HSE06@PBE gives tetragonal Ge2SnMgO4 (P4mm) (at 6 GPa) a computed smallest direct gap of 2.777 eV.
PET-OMAD-S+D3(BJ) (machine-learned potential) gives Ga2AlSb3 (I-4m2) a bulk modulus of 54 GPa.
DFT (r2SCAN) predicts that monoclinic divanadium pentasulfide (V2S5) (P2/m) (at 1.5 GPa) has a net magnetic moment of 0.09 μB/atom.
DFT (r2SCAN) predicts that trigonal Pb4Sn2C3Ge3 (P3m1) has a density of states within about 0.4 eV of the Fermi level of 0.294 states/eV per atom.
rVV10 gives trigonal Ti2PbSiO8 (P3m1) a mean electron effective mass of 0.78 m_e.
DFT (PBE) predicts that monoclinic CdPb3Se4 (C2/m) (-1.5% biaxial strain in the (100) plane) has a volume of 28.2 Å³/atom.
DFT-LDA gives Ga5Al3N8 (Cm) (+1.2% biaxial strain in the (001) plane) a mean electron effective mass of 0.21 m_e.
rSCAN predicts that monoclinic NiCo2Pd (P21/m) has a net magnetic moment of 1.18 μB/atom.
DFT (PBEsol) predicts that LiGaSe2 (R3m) has a density of 4.253 g/cm³, a mean distance to the nearest neighbour of 2.373 Å, a lattice constant a of 3.985 Å, a lattice constant c of 19.98 Å and a mean distance from the Se site to its 4 nearest neighbours of 2.466 Å. In experiments on LiGaSe2 (Pna21), the density is 4.24 g/cm³ (single crystal, calculated from X-ray cell).
DFT (r2SCAN) gives cubic K2SiF6 (Fm-3m) (+3% uniaxial strain along [111]) a static dielectric constant of 5.2.
PET-OMAD-S (machine-learned potential) predicts that TiPtPd2Si4 (Pm) (-2% uniaxial strain along [010]) has a volume of 14.8 Å³/atom.
DFT (PBEsol) gives orthorhombic Ni2CoFe (Pmma) (+1.6% biaxial strain in the (001) plane, other dimensions held) a density of states within about 0.2 eV of the Fermi level of 0.745 states/eV per atom, a spin polarisation near the Fermi level of -55.66 %, a largest spin moment on one atom of 2.725 μB and a mean in-plane stress, positive in tension of 7.968 GPa.
DFT (PBE) gives a sheet of PtSnS4 (+3.6% biaxial strain in its plane) an energy relative to the unstrained cell of 28.75 meV/atom and a mean in-plane stress, positive in tension of 3.097 N/m.
DFT (r2SCAN) gives hexagonal manganese(II) telluride (MnTe) (P63/mmc) (-1.2% biaxial strain in the (0001) plane) a density of states within about 0.2 eV of the Fermi level of 0.985 states/eV per atom, a mean Fermi velocity of 2.828 10⁵ m/s, a spin polarisation near the Fermi level of -45.36 % and a largest spin moment on one atom of 3.075 μB. When unstrained MnTe (NiAs type, P63/mmc) is measured, the ordered moment is 5 μB (for Mn).
SevenNet-l3i5 (machine-learned potential) predicts that Fe6Co5Pd (Pmmm) (remark: without LO-TO splitting) has a highest zone-center phonon frequency of 323 cm-1.
DFT (PBEsol) gives ceria (cerium(IV) oxide) (-1% biaxial strain in the (001) plane) (remark: without LO-TO splitting) a highest zone-center phonon frequency of 452 cm-1. As measured, unstrained CeO2 (fluorite, Fm-3m) has a highest zone-centre phonon of 465 cm⁻¹.
CHGNet 0.3.0 (machine-learned potential) gives 2H-silicon carbide (-0.75% biaxial strain in the (0001) plane) a lowest optical phonon at the zone centre (negative if imaginary) of 176.0 cm⁻¹.
DFT (PBEsol) gives monoclinic ordered Hf0.5Zr0.5S2 (P2/m) (-2% biaxial strain in the (100) plane) (remark: doubtful) a mean electron effective mass of 0.42 m_e.
DFT (PBE) gives orthorhombic magnesium silicon arsenide (MgSiAs2) (Pna21) a lowest optical phonon at the zone centre (negative if imaginary) of 60.06 cm⁻¹.
DFT (PBEsol) gives rhombohedral CrTiC2 (R-3m) a formation energy of -0.44 eV/atom.
PBE+D3(BJ) predicts that trigonal ordered InSe0.5S0.5 (P-3m1) has a volume of 27.9 Å³/atom.
PET-MAD-S 1.6 (machine-learned potential) gives monoclinic Sn3Ge4Te7 (C2/m) a volume of 29.2 Å³/atom.
SevenNet-l3i5 (machine-learned potential) predicts that orthorhombic Mo2WNbTa2 (Cmm2) (+0.5% biaxial strain in the (100) plane) has a volume of 17.1 Å³/atom.
DFT (PBEsol) gives rhombohedral Co2PI (R-3m) a density of 7.611 g/cm³, a mean distance to the nearest neighbour of 2.357 Å, a lattice constant a of 3.533 Å, a lattice constant c of 16.70 Å and a mean distance from the Co site to its 3 nearest neighbours of 2.202 Å.
DFT (PBE) predicts that orthorhombic Ti3SrBa2O9 (Cmmm) (-2.4% uniaxial strain along [010]) has a longest distance from Ba to its first shell of neighbours of 2.844 Å and a mean transverse strain of 0.582 %.
DFT (r2SCAN) predicts that fluorite-type CoSi2 (Fm-3m) (remark: without LO-TO splitting) has a highest zone-center phonon frequency of 348 cm-1.
WC gives a sheet of Cd2SSe (on the lattice of Sn2SSe) an ionization energy of 5.40 eV.
DFT (r2SCAN) gives rhombohedral ordered Sc0.625Al0.375N (R-3m) (at 12 GPa) a lattice constant a of 3.030 Å, a lattice constant c of 59.05 Å, a density of 4.433 g/cm³, a mean distance to the nearest neighbour of 2.118 Å, a shortest distance from N to its first shell of neighbours of 2.068 Å and a longest distance from N to its first shell of neighbours of 2.184 Å.
PET-OMat-S (machine-learned potential) gives monoclinic Ge4SSeTe2 (C2/m) (at 2 GPa) a volume of 23.3 Å³/atom.
rev-vdW-DF2 predicts that orthorhombic ordered LiCl0.5I0.5 (Amm2) has a volume of 24.0 Å³/atom.
DFT (PBE) gives Ba3HfTi2O9 (Pmm2) (+0.8% uniaxial strain along [010]) a mean electron effective mass of 0.82 m_e.
DFT (PBE) predicts that wüstite (ferrous oxide) (started as R-3m) has a density of 5.962 g/cm³, a mean distance to the nearest neighbour of 2.155 Å, a lattice constant a of 4.310 Å and a shortest distance from Fe to another atom of 2.155 Å. Measurements on FeO (Fm-3m) find a density of 5.7 g/cm³ (wüstite) and a = 4.3 Å (rock-salt (wustite), iron-deficient, approximate).